Computed values

Formula & Symmetry & Case & Theory & Remark & Result & experiment \\
\hline
IrPtW$_2$ & Pmm2 & (100) plane strained biaxially by -1.5% & DFT-r2SCAN & - & mean atomic volume 14.8 Å3/atom & - \\
AlW & Cmmm & - & AM05 & - & N(E) within ~0.2 eV of E$_F$ 0.456 states/eV per atom; average electron speed at the Fermi level 6.891 10⁵ m/s & - \\
Al$_3$AsP$_2$ & P3m1 & under uniaxial strain of -1% in the [0001] direction & GFN1-xTB (tight binding) & - & mean atomic volume 21.3 Å3/atom & - \\
zinc-blende HgSe & F-43m & +1.2% biaxial strain in the (111) plane & DFT-r2SCAN & without LO-TO splitting & maximum zone-center phonon frequency (no LO-TO splitting) 112 cm-1 & unstrained HgSe (F-43m): highest zone-centre phonon 133 cm⁻¹ (90 K, Raman scattering) \\
Bi$_3$SbSeTe$_5$ & Pm & under uniaxial strain of -2.4% in the [100] direction & GFN1-xTB (tight binding) & - & strain energy 2.076 meV atom⁻¹; tension-positive uniaxial stress -0.932 GPa & - \\
AsLiRh$_2$ & Fm$\bar{3}$m & at p = 12 GPa & PET-OMat-S (machine-learned potential) & without LO-TO splitting & maximum zone-center phonon frequency (no LO-TO splitting) 468 cm-1 & - \\
trigonal ReMo$_3$S$_5$Se$_3$ & P3m1 & +2.4% uniaxial strain along [11-20] & GFN1-xTB (tight binding) & doubtful: it relaxed to a cell whose proportions differ from the given one's by over 8% & mean atomic volume 18.7 Å3/atom & - \\
AsNb & I4$_1$md & under uniaxial strain of +3.6% in the [001] direction & TPSS & - & strain energy 10.39 meV atom⁻¹; tension-positive uniaxial stress 5.207 GPa & - \\